DFT results

crystal & symmetry & experiment & method & volume [Å³/atom] \\
\hline
FeTc3Cs2As4 & P4/nmm, no. 129 & - & DFT (r2SCAN) & 24.0 \\
AuCs3Br2 & Immm, no. 71 & - & r²SCAN+rVV10 & 46.6 \\
LiBF4 & R-3 & LiBF4 (P3121): volume = 12.67 Å³/atom (200 K, diffraction) & r²SCAN+rVV10 & 13.0 \\
RhEu2Si3 & C2221, no. 20 & - & DFT (r2SCAN) & 20.8 \\
KScF4 & P2/c & KScF4 (C2/m): volume = 16.71 Å³/atom (293 K, diffraction) & DFT (r2SCAN) & 16.8 \\
NiCo3Fe4 & R-3m, no. 166 & - & DFT (r2SCAN) & 11.3 \\
Sr2MnVO6 & I4/mmm & - & DFT (r2SCAN) & 11.5 \\
ScBe2 & Fd-3m & - & DFT (r2SCAN) & 12.9 \\